Calculated properties

ordered Si₀.₅Ge₀.₅ [Cm, no. 8] ((001) in-plane biaxial strain of -0.8%) was studied in HSE06@PBE, where its computed band-gap energy equals 1.06 eV. Measurements on Si0.5Ge0.5 (alloy, amorphous) find an optical gap of 1.43 eV (film, hydrogenated a-Si,Ge:H, about 50 at.% Ge, magnetron sputtered, Tauc plot).
Within DFT (PBE), ordered Cd₀.₂₅Hg₀.₂₅Zn₀.₅S [Cm, no. 8] (-3.6% biaxial strain parallel to (010), zero out-of-plane strain) is found to have a computed band-gap energy of 1.00 eV.
Within DFT-LDA, CdGa₂O₆Sn [P6̄m2, no. 187] (at p = 9 GPa) is found to have a density of states within about 0.2 eV of the Fermi energy of 0.100 states/eV per atom.
Within DFT (PBEsol), Mg2GeO2Se2 [Cm] (-3% uniaxial strain along [010]) is found to have a cell length a of 10.87 angstrom, a unit-cell parameter b of 8.933 angstrom, a lattice constant c of 5.618 angstrom, a ρ of 3.789 g/cm^3, a mean distance to the closest neighbouring atom of 1.998 angstrom and a shortest center-to-vertex distance in the Mg coordination polyhedron of 1.892 angstrom.
BiClSb [Cm, no. 8] was studied in PBE+D3(BJ), where its cell length a equals 18.56 angstrom, its unit-cell parameter b equals 4.225 angstrom, its lattice constant c equals 12.18 angstrom, its ρ equals 6.635 g/cm^3, its mean distance to the closest neighbouring atom equals 2.716 angstrom and its lattice angle β of the conventional cell equals 129.9 degrees.
Within DFT (PBEsol), AsCaHgI [Pmm2, no. 25] (remark: doubtful) is found to have a harmonic mean of the directional hole effective masses of 1.822 m_0.
GeBi2Te4 [I-4m2] was studied in DFT (PBEsol), where its cell length a equals 6.125 angstrom, its lattice constant c equals 12.03 angstrom, its ρ equals 7.364 g/cm^3 and its mean distance to the closest neighbouring atom equals 2.997 angstrom. Measurements on GeBi2Te4 (hexagonal, R-3m) find a density of 7.54 g/cm³.
Within DFT (PBE), N₂O₂WY₂ [P6̄m2, no. 187] (at p = 2.5 GPa) is found to have a density of states within about 0.2 eV of the Fermi energy of 0.348 states/eV per atom.
Within HSE06@PBE, ordered YTa₀.₅Nb₀.₅O₄ [Pnc2, no. 30] is found to have a computed band-gap energy of 5.01 eV.
Within WC, GeO₇Sc₂Si [Cm, no. 8] is found to have a formation energy of -2.89 eV per atom.
ordered Ba₀.₅Ca₀.₅HfO₃ [Pmm2, no. 25] (at p = 4 GPa) was studied in DFT (PBE), where its volume per atom equals 13.9 A^3/atom.
delta′-NTi₂ was studied in revTPSS, where its volume per atom equals 12.5 A^3/atom. Experimentally, NTi2 (I41/amd) has a volume of 12.58 Å³/atom (diffraction).